DFT results

ZrGeO$_{4}$ in I-4m2, #119 / DFT (r2SCAN) / average volume per atom 12 A^3/atom [expt.: ZrGeO4 (I41/a): volume 10.41 Å³/atom (diffraction)]
CsRbZnSe in F-43m / PET-OMat-S (machine-learned potential) / lowest ω$_{opt}$(Γ) (< 0 if imaginary) 41.20 cm⁻¹
Pt$_{5}$Cd in P4/mmm, #123 / vdW-DF-C09 / lowest ω$_{opt}$(Γ) (< 0 if imaginary) 46.61 cm⁻¹
monoclinic ZnMoO$_{4}$ / optB86b-vdW / theoretical band-gap energy 2.2 eV [expt.: band gap 3.22 eV (wolframite)]
LaY$_{2}$NC$_{2}$ in P-3m1, #164, biaxial ε$_{∥}$ = +2%, (0001) plane / AM05 / average volume per atom 17 A^3/atom
GaBP2 in P3m1, +2% uniaxial strain along [1-100] / DFT-PBEsol (remark: doubtful: the gap is so narrow that the bands may be crossed or inverted) / theoretical band-gap energy 0.1 eV
LuTaSe4 in P2/c / DFT (LDA) (remark: doubtful: it includes the strain energy of another functional's geometry) / formation energy from the elements -1.0 eV/atom
MgCN$_{2}$ in P6$_{3}$/mmc, #194, [1-100] axis strained uniaxially by -1.2% / TASK / theoretical minimum direct band gap 5.572 eV
Zn$_{2}$Sn$_{2}$BiP$_{2}$As in C2, #5 / DFT (r2SCAN) / incompressibility 59 GPa
scheelite-type CaMoO$_{4}$, biaxial ε$_{∥}$ = -2%, (001) plane / DFT (LDA) / E(ε) − E(0) 6.638 meV atom⁻¹ / average in-plane normal stress (+ tensile, − compressive) -4.503 GPa
Hf$_{2}$Mo$_{2}$C$_{3}$ in I4/mmm, #139 / DFT (LDA) / density of states N(E) averaged over approximately E$_{F}$ ± 0.2 eV 0.514 states/eV per atom
HfTiRuN$_{3}$ in I4mm, #107 / hybrid DFT (HSE06) / density of states N(E) averaged over approximately E$_{F}$ ± 0.2 eV 0.166 states/eV per atom